Simulation summary

PbMn2Br6 (space group C2/m), sheet, 2 layers / r²SCAN+D3(BJ) / electron affinity 3.73 eV
SrCaTi2O6 (space group I-42m), (100) surface, 8.1 Å film / DFT-PBEsol / electron affinity 3.72 eV
LaCrS3 (space group Pnma), (001) surface, 19.4 Å film / HISS / electron affinity 4.03 eV
KAsF6 (space group C2/m), (010) surface, 3.8 Å film / DFT-r2SCAN / electron affinity 2.81 eV
BiSbSe$_{2}$Te (space group R3m), nanosheet, 2 layers / r²SCAN+D4 / electron affinity 4.70 eV
MgCd2HgTe4 (space group R3m), (11-20) surface, 11.5 Å film / DFT-PBEsol / electron affinity 4.06 eV
LaFI2 (space group P63/mmc), sheet, 2 layers / TPSS / electron affinity 3.75 eV
NiSrH$_{6}$ (space group R$\bar{3}$m), (11$\bar{2}$0) facet, 11.6 Å film / DFT-PBEsol / electron affinity 3.75 eV
ordered Hg$_{0.2}$Zn$_{0.8}$S$_{0.8}$Se$_{0.2}$ (space group Imm2), (100) facet, 3.9 Å film / DFT-r2SCAN / electron affinity 3.57 eV
TlNiO3 (space group Pnma), (100) surface, 5.3 Å film / DFT-r2SCAN / electron affinity 5.98 eV
ordered Sc$_{0.5}$In$_{0.25}$Al$_{0.25}$N (space group P4mm), (110) facet, 11.1 Å film / DFT-HSE06 / electron affinity 2.55 eV
Fr2AsOF5 (space group I4mm), (100) surface, 9.5 Å film / TASK / electron affinity 0.75 eV
ordered Ga$_{0.25}$Al$_{0.75}$P$_{0.75}$As$_{0.25}$, (11$\bar{2}$0)-oriented slab, about 10 Å thick (on the ordered crystal's own axes), with N for the outermost As / optPBE-vdW / electron affinity 3.87 eV
Ag$_{2}$NaCl$_{3}$ (space group I4/mmm), (100) facet, 5.8 Å film / MS1 / electron affinity 3.52 eV
TlCl2Br (space group Cm), sheet, 1 layer / rVV10 (remark: doubtful) / electron affinity 5.71 eV
AgLaF$_{4}$ (space group P4/mmm), (101) facet, 13.2 Å film / DFT-r2SCAN / electron affinity 2.93 eV
cubic GaV$_{4}$Se$_{8}$, (001) facet, 15.1 Å film / DFT-HSE06 (remark: doubtful) / electron affinity 4.96 eV
BaFe2H6 (space group P6/mmm), (10-11) surface, 6.2 Å film / r²SCAN+rVV10 / electron affinity 3.32 eV
HgCd$_{2}$Te$_{3}$ (space group Pmn2$_{1}$), (100) facet, 6.9 Å film / optB88-vdW / electron affinity 3.94 eV
Zr$_{2}$HfS$_{6}$ (space group P$\bar{3}$1m), nanosheet, 3 layers / HSE06+D3 / electron affinity 5.10 eV
LaLi$_{2}$NaP$_{2}$ (space group P$\bar{3}$m1), (11$\bar{2}$0) facet, 8.6 Å film / MS0 / electron affinity 2.26 eV
ZrHf$_{2}$S$_{2}$Se$_{4}$ (space group C2/m), nanosheet, 1 layer / HSE06+D3 / electron affinity 4.91 eV
NiSrF$_{4}$ (space group Cmc2$_{1}$), (010) facet, 7.2 Å film / r²SCAN+rVV10 (remark: not the ground state) / electron affinity 3.38 eV
ordered GeS$_{0.4}$Se$_{0.4}$Te$_{0.2}$ (space group Cm), (010) facet, 3.9 Å film / DFT-r2SCAN / electron affinity 3.93 eV
1T-palladium diselenide, (11$\bar{2}$0) facet, 3.8 Å film / HISS (remark: doubtful) / electron affinity 4.54 eV; vs experiment: PdSe2 (Pbca): electron affinity 4.35 eV (nanostructure, 10.5 nm thick nanosheet)
TaSr$_{2}$RbO$_{5}$ (space group Immm), (010) facet, 9.4 Å film / HSE03+SOC / electron affinity 3.21 eV
BiSc$_{2}$SbO$_{8}$ (space group Cmmm), (010) facet, 10.4 Å film / DFT-HSE06 / electron affinity 6.17 eV
ZrCu$_{2}$Na$_{2}$S$_{4}$ (space group C2/m), (010) facet, 7.4 Å film / DFT-HSE06 / electron affinity 3.11 eV
alpha-tin selenide (space group Pnma), nanosheet, 3 layers / MS2 / electron affinity 3.67 eV; vs experiment: SnSe (orthorhombic (GeS-type, Pnma)): electron affinity 4.03 eV ((100) face, photoemission plus optical absorption)
GaCdSbTe (space group R3m), (11$\bar{2}$0) facet, 6.6 Å film / DFT-r2SCAN / electron affinity 4.37 eV
RuCaAsF (space group P4/nmm), (100) facet, 4.0 Å film / vdW-DF / electron affinity 3.73 eV
K4AgCl5 (space group I4), (100) surface, 9.5 Å film / N12-SX / electron affinity 1.55 eV